{"formula": "A15 Mo3Sn", "sg": "Pm-3n", "xc": "GGA-PBEsol", "Hill-averaged Poisson ratio": 0.296, "longitudinal sound velocity v_l (polycrystalline) [km s⁻¹]": 6.074, "polycrystalline shear wave velocity [km s⁻¹]": 3.269, "θ_D from elastic constants [K]": 429.0}
{"formula": "trigonal Cd3MgSe2Te2", "sg": "#156", "xc": "PET-OMat-S (machine-learned potential)", "remark": "without LO-TO splitting", "maximum zone-center phonon frequency (no LO-TO splitting) [1/cm]": 261}
{"formula": "tetragonal AlBSb2", "sg": "#115", "xc": "GGA-PBEsol", "ρ [g/cm³]": 5.034, "mean nearest-neighbor separation [Å]": 2.413, "a-axis length [Å]": 3.978, "lattice constant c [Å]": 5.865, "average Sb-site bond length (2 nearest neighbors) [Å]": 2.348}
{"formula": "B1 YN", "case": "(001) plane strained biaxially by +0.5%", "measured": "unstrained YN (Fm-3m): volume = 14.50 Å³/atom (diffraction)", "xc": "HISS", "volume [Å3/atom]": 14.6}
{"formula": "trigonal LaGa2Ge2", "sg": "#164", "xc": "optB88-vdW", "volume [Å3/atom]": 23.5}
{"formula": "tetragonal YAuInAl4", "sg": "#123", "xc": "SevenNet-l3i5 (machine-learned potential)", "volume [Å3/atom]": 20.2}
{"formula": "tetragonal TaVAl2", "sg": "#123", "xc": "GGA-PBEsol", "remark": "without LO-TO splitting", "maximum zone-center phonon frequency (no LO-TO splitting) [1/cm]": 325}
{"formula": "Ca2Zn4S5Se", "sg": "P3m1", "xc": "r²SCAN", "mean high-frequency relative permittivity": 4.951, "n_avg (long-wavelength limit, mean over directions)": 2.225}
{"formula": "MoSi", "sg": "P4/nmm", "xc": "HSE06", "calculated E_g [eV]": 0.00}
{"formula": "monoclinic Hg3TeS2", "sg": "#5", "xc": "r²SCAN", "calculated E_g (direct) [eV]": 1.543}
{"formula": "monoclinic La2Se3", "sg": "#11", "xc": "LDA", "volume [Å3/atom]": 31.0}
{"formula": "cubic Ba2AlNbO6", "sg": "#225", "xc": "vdW-DF3-opt1", "volume [Å3/atom]": 12.6}
{"formula": "tetragonal MnGaAl", "sg": "#131", "xc": "r²SCAN", "remark": "doubtful", "Voigt–Reuss–Hill shear modulus [GPa]": 64.45, "modulus of elasticity (Hill average) [GPa]": 157.8, "elastic stiffness c11 [GPa]": 219.3, "elastic stiffness c12 [GPa]": -10.36, "elastic stiffness c13 [GPa]": 43.04, "elastic stiffness c33 [GPa]": 292.7}
{"formula": "tetragonal SrPd2Ge2", "sg": "#139", "xc": "r²SCAN", "c-axis resistivity–mean free path product [10⁻¹⁶ Ω m²]": 12.36}
{"formula": "Mo3S4Se2", "sg": "P3m1", "xc": "rVV10", "remark": "without LO-TO splitting", "maximum zone-center phonon frequency (no LO-TO splitting) [1/cm]": 375}
{"formula": "MgTiRhAl", "sg": "F-43m", "xc": "r²SCAN", "remark": "without LO-TO splitting", "maximum zone-center phonon frequency (no LO-TO splitting) [1/cm]": 370}